Formula & Space group & Case & Method & Theoretical smallest valence-to-conduction band gap at the same k-point [eV] & experiment \\
\hline
Cs2MgPbSe4 & I-42m & on the lattice of Cs2MgPbTe4 & PBEsol & 1.048 & - \\
BaPtSeO6 & P312 & - & r2SCAN+D3(BJ) & 2.592 & - \\
rhombohedral cesium hexafluoroaurate & R-3 & -1% biaxial strain in the (10-10) plane & SOGGA11-X & 7.095 & - \\
orthorhombic magnesium telluride & Pmmn & - & LDA & 2.306 & MgTe (F-43m): band gap = 3.6 eV \\